First-principles data

hexagonal Y3Au2Cd3 [P-62m]
functional: PBEsol
calculated band gap: 0.00 eV

hexagonal perovskite BaNiO3, +2% biaxial strain in the (0001) plane, other dimensions held
functional: r²SCAN
avg. in-plane stress (+ = tension): 4.195 GPa

hexagonal Ti4GaC2S [P-6m2]
functional: PBEsol+DMFT
calculated band gap: 0.00 eV

BaCu2O2 [I41/amd], -1% uniaxial strain along [100]
functional: r²SCAN
volume: 16.4 A^3/atom
measured: unstrained BaCu2O2 (I41/amd): volume = 16.48 Å³/atom (diffraction)

orthorhombic Nb3W [Immm]
functional: WC
electronic density of states near the Fermi level (within about 0.2 eV): 1.046 states/eV per atom
average band velocity magnitude at E_F: 4.717 10⁵ m/s

triclinic KAuSe2O8 [P-1]
functional: MACE-MPA-0 (machine-learned potential)
modulus of rigidity (Hill average): 7.39 GPa
Young's modulus E in the Hill approximation: 18.79 GPa
Poisson's ratio (Hill): 0.271
isotropic aggregate V_P: 2.524 km s⁻¹
S-wave velocity of the polycrystalline material: 1.414 km s⁻¹
Debye temperature from elastic wave velocities: 173.9 K

orthorhombic CO2 [Pbcn], at 4 GPa
functional: vdW-DF3-opt2
remark: without LO-TO splitting
maximum zone-center phonon frequency (no LO-TO splitting): 2364 1/cm
measured: CO2 (alpha-CO2 (cubic), Pa-3): highest zone-centre phonon = 2344 cm⁻¹ (film, 65 K, infrared transmission spectroscopy)

trigonal GaBP2 [P3m1], +1.6% biaxial strain in the (11-20) plane
functional: M08-HX
calculated band gap: 2.93 eV

HgIn4P4S [R3m]
functional: PET-OMat-S (machine-learned potential)
C44: 24.60 GPa
Poisson's ratio (Hill): 0.286
isotropic aggregate V_P: 4.282 km s⁻¹
S-wave velocity of the polycrystalline material: 2.343 km s⁻¹
Debye temperature from elastic wave velocities: 260.7 K

rhombohedral ordered VSe1.5Te0.5 [R3m]
functional: PBEsol+SOC
magnetic moment per atom: 0.30 μB/atom

tetragonal ordered Si0.5Sn0.5 [I-4], +1.6% biaxial strain in the (001) plane
functional: BEEF-vdW
volume: 28.4 A^3/atom

tetragonal Cs2SnCl2At2 [I4/mmm], at 0.5 GPa
functional: PBEsol
m_e*: 0.24 m_e